Calculated properties

Crystal, Symmetry, System, Functional, Result, measured
orthorhombic Ta2ZnO6, -, -, DFT-r2SCAN, density 8.53 g/cm³; energy above competing phases -17 meV/atom; cohesive energy 6.62 eV/atom, -
Cu5PdLa2, P21/m, (102)-oriented surface, DFT-r2SCAN, surface energy 1.17 J/m², -
KTe2F9, P-1, (01-1) surface, r2SCAN+rVV10, ionization energy 8.39 eV, -
Mg2TeSe, R3m, Bi-for-Se substitution, "the study of a defect (r2SCAN+rVV10, against HSE06's band edges)", "defect's formation energy in mid-gap, under the growth that favours it 1.04 eV", -
In2CdSiAs4, I-42m, -, "the study of doping limits (r2SCAN, against HSE06's band edges)", n-type doping limit below the conduction-band bottom -0.103 eV; p-type doping limit above the valence-band top 0.24 eV, -
SnInTe, R-3m, -, DFT-HSE06, calculated least direct gap 0.33 eV, -
γ-TeO2, -, -, DFT-HSE06, calculated least direct gap 4.47 eV; calculated band gap with spin-orbit coupling 4.11 eV, "TeO2 (alpha-TeO2 (paratellurite), P41212): smallest direct gap 3.79 eV (powder, diffuse reflectance spectroscopy); TeO2 (α, P41212): optical gap 3.75 eV"
TiLu2O5, Cmcm, -, DFT-HSE06, magnetic moment 0.00 μB per atom, -
HgCu2PbSeS3, Cm, -, DFT-r2SCAN, formation energy -0.29 eV per atom, -
La7Ga16MoO36, Cm, -, DFT-r2SCAN, formation energy -2.52 eV per atom, -
TaRu2Ge, I4/mmm, -, r2SCAN+rVV10, density 12.95 g/cm³; cohesive energy 6.78 eV/atom; states at Fermi level 0.429 per eV per atom, -
GeI2Cl, C2/m, (111)-oriented surface, r2SCAN+rVV10, surface energy 0.11 J/m², -